Simulation summary

[HSE06] CuAgB2S4 (space group I-4): formation energy = -0.36 eV per atom
[PBEsol] Co5Ca (space group #191), shear strain of +2.4% between the [11-20] and [1-100] directions: density of states within about 0.2 eV of the Fermi level = 1.502 states/eV per atom, spin polarisation near the Fermi level = -81.96 %, largest spin moment on one atom = 1.641 μB, energy relative to the unstrained cell = 1.157 meV/atom, shear stress = 1.209 GPa
[optPBE-vdW] NiTiGe (space group #189): volume = 14.1 Å³ per atom
[PBEsol] Ni7Fe6Pt (space group #123), under 3 GPa (remark: doubtful: the average over energy may be far from the value at the Fermi level itself, and can even change the other way): density of states within about 0.4 eV of the Fermi level = 0.930 states/eV per atom
[HISS] Pt2RhNi3 (space group #156) (remark: doubtful): volume = 13.6 Å³ per atom
[r2SCAN] AlGa4In2P7 (space group #160): formation energy = -0.48 eV per atom
[LDA] H8N2ClF (space group #216) (remark: doubtful: it includes the strain energy of another functional's geometry): formation energy = -0.95 eV per atom
[SCAN+rVV10] α-TeO2 (space group #92), (001) biaxial strain, ε = +3%: volume = 15.2 Å³ per atom [observed: unstrained TeO2 (P41212): volume 14.66 Å³/atom (diffraction)]
[r2SCAN] AlN (space group #216), shear strain of +4.5% between the [110] and [001] directions: hole mass (harmonic mean over directions) = 0.710 m_e, energy relative to the unstrained cell = 13.00 meV/atom, shear stress = 8.928 GPa
[rev-vdW-DF2] 1T-TiSe2 (space group P-3m1), at 4 GPa, started as octahedral (1T): volume = 19.8 Å³ per atom [observed: TiSe2 (P-3m1) at ambient pressure: volume 21.80 Å³/atom (diffraction)]
[mBEEF] gamma-MnS, under 2 GPa (remark: not the ground state): largest spin moment on one atom = 4.511 μB [observed: MnS (wurtzite, P63mc) at ambient pressure: ordered moment 5 μB (for Mn)]
[r2SCAN+D3(BJ)] V2Se3 (space group #12), uniaxial [010] strain of -0.8%: longest distance from Se to its first shell of neighbours = 2.553 Å, mean transverse strain = 0.139 %
[PET-MAD-S 1.6+D3(BJ) (machine-learned potential)] HfCl4 (space group #13): volume = 27.2 Å³ per atom [observed: volume 27.35 Å³/atom (diffraction)]
[r2SCAN] Sn2Ni3Co3 (space group #160): formation energy = 0.02 eV per atom
[HSE06] NiCo2RuGe2 (space group #156) (remark: doubtful): formation energy = -0.18 eV per atom
[BEEF-vdW] Al3Pu (space group #166), uniaxial [11-20] strain of +3.6% (remark: not the ground state): net magnetic moment = 1.37 μB per atom